Computed values

| Formula | Symmetry | Case | Functional | Result | experiment |
|---|---|---|---|---|---|
| fcc Al | - | at 12 GPa | DFT-LDA | cell volume per atom 14.1 Å³ per atom | Al (Fm-3m) at ambient pressure: volume = 16.60 Å³/atom (diffraction) |
| LiKTe | P4/nmm, #129 | - | WC | calculated band gap 2.48 eV | - |